Calculated properties

Crystal; Space group; System; Method; Result; expt.
WNbCN; P3m1; (0001) biaxial strain, ε = +0.75%; DFT-PBEsol; volume 10.7 Å³ per atom; -
CuPt-ordered AlGaAs2; -; at 0.5 gigapascals; DFT-PBE; volume 23.5 Å³ per atom; -
YGa2AlN4; Pm; -; DFT-PBE; lowest optical phonon at the zone centre (negative if imaginary) 112.5 cm⁻¹; -
vacancy-ordered double perovskite rubidium hexachlorostannate; -; +3% uniaxial strain parallel to [110]; DFT-r2SCAN; volume 29.7 Å³ per atom; unstrained Rb2SnCl6 (Fm-3m): volume = 28.94 Å³/atom (diffraction)